Compound & Space group & System & Functional & Average volume per atom [Å³/atom] & experiment \\
\hline
BaPSe$_{3}$ & #14 & uniaxially strained by -0.8% along [001] & PBE & 30.1 & unstrained BaPSe3 (P21/c): volume = 28.68 Å³/atom (diffraction) \\